Calculated properties

| Compound | Space group | Case | Method | Remark | Result | lab value |
|---|---|---|---|---|---|---|
| orthorhombic FeB (iron monoboride) | Cmcm, No. 63 | - | rev-vdW-DF2 | - | density of states within about 0.4 eV of the Fermi level 0.797 states/eV per atom; spin polarisation near the Fermi level -47.66 %; largest spin moment on one atom 1.335 μB | FeB (Pnma): ordered moment 1.1 μB (for Fe, 4 K, magnetisation) |
| NbOS | - | sheet, two layers, turned 180°, O over Nb | PBE+D3(BJ) | - | density of states within about 0.2 eV of the Fermi level 1.183 states/eV per atom; binding energy of the two layers 0.462 J/m² | - |
| rhombohedral LiTaS₃ | R3c, No. 161 | - | r2SCAN meta-GGA | - | calculated band gap 0.85 eV | - |
| TaNbCN | Pmm2 | 1 + 1 superlattice | DFT (PBE) | - | density of states within about 0.4 eV of the Fermi level 0.503 states/eV per atom | - |
| rutile TiO2 | P42/mnm | - | DFT (PBEsol) | - | volume 10.4 Å³/atom | volume 10.41 Å³/atom (diffraction) |
| trigonal YInAlN₃ | P3m1, No. 156 | - | DFT (PBE) | doubtful: it includes the strain energy of another functional's geometry | energy of formation -0.69 eV/atom | - |
| trigonal CoRhNi₂Cu₂ | P3m1, No. 156 | (1,1) superlattice | PET-OMat-S (machine-learned potential) | - | bulk modulus 181 GPa | - |
| trigonal Si₃Sn | P3m1, No. 156 | - | DFT (PBEsol) | - | volume 23.3 Å³/atom | - |
| orthorhombic TaVC₂ | Imm2, No. 44 | - | DFT (PBE) | - | density of states within about 0.4 eV of the Fermi level 0.811 states/eV per atom | - |
| tetragonal MnCrRhCo | P4/nmm, No. 129 | (1,1) superlattice | PET-OMat-S (machine-learned potential) | - | volume 12.9 Å³/atom | - |
| SnBiSbTe₄ | - | two-dimensional crystal, double layer, interlayer rotation 180°, Te over a subsurface Te site | PW91 | - | ionization energy 4.63 eV | - |
| orthorhombic CsCaYTe₃ | Cmcm, No. 63 | - | revTPSS | doubtful: it includes the strain energy of another functional's geometry | energy of formation -1.41 eV/atom | - |